Calculated properties

Compound	Space group	Case	Theory	Remark	Result	expt.
WO3	P212121, no. 19	Mo_W center, 1 in 8	DFT-PBEsol	-	mean dopant-site bond length (CN = 6) 1.921 Å	-
rock-salt SrPo	-	(110) facet, 11.9 Å film	rev-vdW-DF2	-	ionization potential 4.13 eV	-
MgRh2In	Cmcm, no. 63	-	SevenNet-0 (machine-learned potential)	-	bulk modulus B0 142 GPa	-
YIrPtSi2	P4/nmm	(100) surface, 4.1 Å film	r²SCAN+D3(BJ)-ATM	-	work function Φ 4.42 eV	-
SrNiSiN	P4/nmm, no. 129	-	SevenNet-0 (machine-learned potential)	doubtful: it relaxed to a cell whose proportions differ from the given one's by over 8%	bulk modulus B0 97 GPa	-
CsNaHgTe2	I-4m2, no. 119	(100) facet, 11.9 Å film	WC	-	ionization potential 3.99 eV	-
Na2MgAlF7	Imma, no. 74	-	hybrid DFT (HSE06)	-	theoretical largest eigenvalue gap in the neighborhood of the Fermi level 9.074 eV; theoretical E_gap (HOMO-LUMO) 9.074 eV	-
Ca3Pt4Ga4	I-42m	Al substituting for Ga, 1 in 12	DFT-PBEsol	-	ΔE_sub -0.24 eV	-
RhAu2Zn3	P4/mmm	(110) surface, 4.3 Å film	DFT (LDA)	-	work function Φ 4.98 eV	-
CoFe	Pm-3m, no. 221	(110) facet, 7.9 Å film	DFT-PBEsol	-	electronic DOS in a window of about ±0.2 eV centered on the Fermi energy 0.701 states/eV per atom; electron spin polarization in an energy window around EF -56.51 %; largest atomic spin magnetic moment 2.822 μ_B; E_MAE (easy axis > 0) 0.031 meV/atom; areal magnetocrystalline anisotropy energy density of the film (easy axis positive) 0.356 mJ/m²; element-resolved orbital moment for the most magnetic element 0.058 μ_B	-
Cd5ZnSe4Te2	Cm, no. 8	V_Se^× center (site 1 of 4), 36-atom cell, from the pure elements	DFT (LDA)	doubtful: it includes the strain energy of another functional's geometry	formation enthalpy 3.29 eV	-
Cd3Hg2ZnS6	P3m1, no. 156	-	DD-r²SCANH	-	theoretical largest eigenvalue gap in the neighborhood of the Fermi level 1.551 eV; theoretical E_gap (HOMO-LUMO) 1.551 eV	-
Ti4Ru3	R-3	-	DFT (LDA)	doubtful: the average over energy may be far from the value at the Fermi level itself, and can even change the other way	electronic DOS in a window of about ±0.4 eV centered on the Fermi energy 0.694 states/eV per atom	-
Cs2InBiI6	R-3	Sb substituting for Bi, 1 in 4	DFT (LDA)	doubtful: it includes the strain energy of another functional's geometry	ΔE_sub 0.34 eV	-
ScPd5As	P4/mmm	Si substituting for As, 1 in 4	MACE-MPA-0 (machine-learned potential)	-	ΔE_sub -0.70 eV	-
HfMoNi6	P-6m2, no. 187	Mn_Ni center (site 1 of 2), 1 in 18	DFT-PBEsol	-	ΔE_sub 0.52 eV	-
Li2Ti6O13	C2/m, no. 12	-	r²SCAN0	-	theoretical largest eigenvalue gap in the neighborhood of the Fermi level 5.679 eV; theoretical E_gap (HOMO-LUMO) 5.679 eV	band gap = 3.52 eV (powder)
Au3Cu2Ge	P4/mmm	-	hybrid DFT (HSE06)	-	theoretical bandgap energy 0.00 eV	-
AuSn3Sb	P21/c, no. 14	(100) facet, 9.6 Å film	HISS	doubtful: it includes the strain energy of another functional's geometry	surface energy per unit area 0.34 J/m²	-
FePd6Zn5	C2/m, no. 12	-	DFT-PBEsol	-	mean atomic volume 13.7 A^3/atom	-
GdGa3O6	C2/m, no. 12	-	SevenNet-0 (machine-learned potential)	-	enthalpy of formation -2.24 eV atom⁻¹	-
Ba2GeO4	I4/mmm	(001) surface, 6.5 Å film	DFT (r2SCAN)	-	ionization potential 3.04 eV	-
Ti2Ni	Fd-3m, no. 227	Sn_Ni center, 1 in 8	r²SCAN+rVV10	-	electronic DOS in a window of about ±0.4 eV centered on the Fermi energy 1.167 states/eV per atom	-
YPd2Sb	P63/mmc, no. 194	(10-10) facet, 11.7 Å film	DFT-PBEsol	-	electronic DOS in a window of about ±0.2 eV centered on the Fermi energy 0.622 states/eV per atom	-